## Fe2CoB in I-4
r2SCAN meta-GGA results
E_form: -0.14 eV/atom

## triclinic LaMn3Cr4O12 in P1
r2SCAN+U results
E_form: -2.40 eV/atom

## tetragonal Na4SiO4 in P-421c
r2SCAN meta-GGA results
E_form: -2.23 eV/atom
observed: Na4SiO4 (P-1): formation enthalpy -2100 kJ/mol (298 K, Kubaschewski's thermochemical tables)

## RbYW2O8 in P4/nnc
HSE06 hybrid DFT results
E_form: -2.55 eV/atom

## monoclinic KLa5Bi2Se6 in C2
r2SCAN meta-GGA results
E_form: -1.91 eV/atom

## triclinic Ca2Hf5O12 in P1
DFT (PBE) results
E_form: -3.38 eV/atom

## monoclinic Ba2TiO4
r2SCAN meta-GGA results
E_form: -3.29 eV/atom
observed: formation enthalpy -2243 kJ/mol

## orthorhombic CoBrCl in I212121
r2SCAN+U results
E_form: -0.85 eV/atom

## Mn4FeSb5 in P63/mmc
r2SCAN meta-GGA results
E_form: -0.15 eV/atom

## MgZn2As2 in P-3m1
r2SCAN+rVV10 results
E_form: -0.43 eV/atom

## hexagonal ZrIrP in P63mc
r2SCAN meta-GGA results
E_form: -1.14 eV/atom

## monoclinic Ag6Mg2Ni3O8 in P2/m
r2SCAN meta-GGA results
E_form: -1.09 eV/atom